First-principles data

Compound, Symmetry, observed, Functional, Mean atomic volume [A^3/atom]
defect chalcopyrite HgGa2S4, I-4, volume = 22.21 Å³/atom (diffraction), MACE-MPA-0 (machine-learned potential), 23.9